Computed values

At the HSE06 hybrid DFT level, Tl3ThCl7 (Cm) shows a theoretical least direct gap of 4.90 eV, a theoretical band gap with spin-orbit coupling of 4.46 eV and a theoretical least direct gap with spin-orbit coupling of 4.59 eV.
According to HSE06 hybrid DFT, BaGa2SiO6 (C2/c) has a theoretical least direct gap of 4.89 eV and a theoretical band gap with spin-orbit coupling of 4.78 eV.
At the HSE06 hybrid DFT level, zinc nickel iridium oxide (Zn2NiIrO6) (P21/c) shows a theoretical least direct gap of 1.43 eV.
According to HSE06 hybrid DFT, Cs3Sn2Br5Cl2 (I4/mmm) has a theoretical least direct gap of 1.30 eV, a theoretical band gap with spin-orbit coupling of 1.08 eV and a theoretical least direct gap with spin-orbit coupling of 1.08 eV.
At the HSE06 hybrid DFT level, BaFeBr4 (I4122) shows a theoretical least direct gap of 3.61 eV.
At the HSE06 hybrid DFT level, yttrium zirconium oxide (YZrO3) (C2) shows a theoretical least direct gap of 1.23 eV and a theoretical band gap with spin-orbit coupling of 1.20 eV.
At the HSE06 hybrid DFT level, KCu3Te2 (C2/m) shows a theoretical least direct gap of 1.36 eV, a theoretical band gap with spin-orbit coupling of 1.27 eV and a theoretical least direct gap with spin-orbit coupling of 1.27 eV.
At the HSE06 hybrid DFT level, TiNb3O2Cl7 (C2/c) shows a theoretical least direct gap of 1.85 eV.
According to r2SCAN+rVV10, Ca4PAt5 (C2/m) has a theoretical least direct gap of 2.56 eV, a theoretical band gap with spin-orbit coupling of 2.02 eV and a theoretical least direct gap with spin-orbit coupling of 2.15 eV.
At the HSE06 hybrid DFT level, potassium lithium titanium sulfide (K2Li2TiS4) (P42/mcm) shows a theoretical least direct gap of 3.25 eV and a theoretical band gap with spin-orbit coupling of 3.25 eV.
According to HSE06 hybrid DFT, Cs2AgHCl6 (P42/mnm) has a theoretical least direct gap of 1.94 eV and a theoretical band gap with spin-orbit coupling of 1.93 eV.
According to HSE06 hybrid DFT, CsPuSbO6 (Imma) has a theoretical least direct gap of 2.47 eV.
According to HSE06 hybrid DFT, silver lead indium fluoride (Ag2PbInF8) (P-1) has a theoretical least direct gap of 0.43 eV and a theoretical band gap with spin-orbit coupling of 0.39 eV.
At the HSE06 hybrid DFT level, Mg2P2Se6 (R-3) shows a theoretical least direct gap of 3.01 eV and a theoretical band gap with spin-orbit coupling of 3.00 eV.
At the HSE06 hybrid DFT level, La3ZnAlS7 (P63) shows a theoretical least direct gap of 3.52 eV and a theoretical band gap with spin-orbit coupling of 3.26 eV.
Experiment gives NaNO2 (Imm2) an optical gap of 3.14 eV (293.15 K, optical absorption edge) and an optical gap of 3.22 eV (77 K, optical absorption onset). At the HSE06 hybrid DFT level, ferroelectric NaNO2 shows a theoretical least direct gap of 4.58 eV and a theoretical band gap with spin-orbit coupling of 4.40 eV.